{"compound": "wurtzite-derived Zn2PN3", "system": "-1.2% uniaxial strain parallel to [100]", "method": "DD-r2SCANH", "calculated band gap [eV]": 4.7, "lab value": "unstrained Zn2PN3 (Cmc21): band gap 4.2 eV (powder, N K-edge X-ray emission and absorption spectroscopy)"}
{"compound": "Mo5 Pd1 Ta1 Ti1", "space_group": "Immm", "system": "lattice fixed to that of TaTiNb5Pd", "method": "MS-B86bl", "DOS within ~0.2 eV of E_F [states/eV per atom]": 1.091}
{"compound": "monoclinic Ag2CO3", "method": "DFT-PBEsol", "remark": "doubtful: it relaxed to a cell whose proportions differ from the given one's by over 8%", "calculated band gap [eV]": 0.5, "lab value": "band gap 2.5 eV (monoclinic)"}
{"compound": "Ni1 Os2 Pd1 Sn4 Ta4", "space_group": "I-4", "method": "HSEsol", "electron band mass [m₀]": 0.58}
{"compound": "CsCl-type IrAl", "method": "hybrid DFT (HSE06)", "ν_H": 0.289, "polycrystalline longitudinal sound velocity [km/s]": 5.581, "transverse wave speed c_T in a polycrystalline solid [km/s]": 3.038, "Debye characteristic temperature from elastic data [K]": 426.2}
{"compound": "Y2WMoSi2C", "space_group": "Cm", "system": "-2% uniaxial strain along [001]", "method": "DFT-PBEsol", "DOS within ~0.2 eV of E_F [states/eV per atom]": 0.267, "E_strain [meV/atom]": 3.437, "uniaxial stress (tension positive) [GPa]": -3.123}
{"compound": "W2MoS2Se2Te2", "space_group": "P3m1", "method": "r2SCAN+D3(BJ)", "median photon energy hν for optical transitions [eV]": 3.763}
{"compound": "C16H16N2O4", "space_group": "P-1", "method": "r2SCAN+D3(BJ)", "V/N [Å³/atom]": 9, "lab value": "volume 9.31 Å³/atom (296 K, diffraction)"}
{"compound": "C3 Cr1 Ta3 W2", "space_group": "P3m1", "system": "lattice fixed to that of Ta3NbW2C3", "method": "DFT-PBEsol", "bulk elastic modulus [GPa]": 219}
{"compound": "C4 Mo2 Ta1 W1", "space_group": "P3m1", "system": "(0001) in-plane biaxial strain of -1%", "method": "DFT (r2SCAN)", "calculated band gap [eV]": 0.0}
{"compound": "Ge4 Ni1", "space_group": "P3_121", "method": "DFT-PBEsol", "V/N [Å³/atom]": 16}
{"compound": "Au1 S3 Sn1 Y1", "space_group": "Cmcm", "method": "PET-MAD-S 1.6+D3(BJ) (machine-learned potential)", "bulk elastic modulus [GPa]": 52}
{"compound": "Rb2 Sn1 Te4 Zn1", "space_group": "I-42m", "system": "-0.5% uniaxial strain parallel to [001]", "method": "DFT-PBEsol", "V/N [Å³/atom]": 34}
{"compound": "Hf1 Se1 Te3 V1", "space_group": "Pm", "system": "lattice fixed to that of HfNbSeTe3", "method": "PBEsol+DMFT", "highest long-lived on-site d-electron moment in the paramagnetic (PM) phase [Bohr magnetons]": 1.523, "largest instantaneous d-shell moment m_inst [Bohr magnetons]": 2.295, "quasi-particle mass in units of the bare band mass": 2.688}
{"compound": "Ba1 Hg1 P1", "space_group": "P6_3/mmc", "method": "DFT-PBEsol", "DOS within ~0.2 eV of E_F [states/eV per atom]": 0.821}
{"compound": "Co7 Sn1", "space_group": "Fm-3m", "method": "LDA+SOC", "calculated band gap [eV]": 0.0}